First-principles data

1. orthorhombic thiophosphoryl fluoride (PSF3) (Pmn2_1, orthorhombic), pressurized to 8 GPa: DD-r2SCANH theoretical smallest direct gap 8.375 eV
2. rhombohedral COTe (R3m, rhombohedral), pressurized to 2 GPa: r2SCAN+D3(BJ) mean electron mass 0.83 m_e
3. monoclinic ZnSnSeTe (Cc, monoclinic): PET-OMAD-S (machine-learned potential) energy of formation -0.3 eV/atom
4. Sr2Zn3Ga4Pb (P-4m2): WC density of states within about 0.2 eV of the Fermi level 0.333 states/eV per atom
5. tetragonal Ga3Zn4AgY2 (P-4m2, tetragonal): hybrid DFT (HSE06) theoretical band gap 0.0 eV
6. face-centered cubic tungsten: hybrid DFT (HSE06) density of states within about 0.2 eV of the Fermi level 1.061 states/eV per atom, mean Fermi velocity 5.436 10⁵ m/s
7. rhombohedral C3H12GaN (R3m, rhombohedral), pressurized to 4 GPa: DFT-LDA volume 7 Å³/atom; vs experimental value: C3H12GaN (R3m) at ambient pressure: volume 9.78 Å³/atom (150 K, diffraction)
8. monoclinic In2Au3Ag3 (C2, monoclinic): DFT (r2SCAN) volume 18 Å³/atom
9. triclinic HgLi2SiSSe3 (P1, triclinic), P1 configuration, 50% heteroatomic pairs: PET-OMat-S (machine-learned potential) volume 24 Å³/atom
10. K2NaHfOF5 (I4mm): SevenNet-l3i5 (machine-learned potential) lowest optical phonon at the zone centre (negative if imaginary) -70.61 cm⁻¹
11. In2AlGaS4 (C2), at 4 GPa: DFT (PBEsol) volume 20 Å³/atom
12. orthorhombic SnAg2SrS4 (I222, orthorhombic): TPSS theoretical smallest direct gap 1.159 eV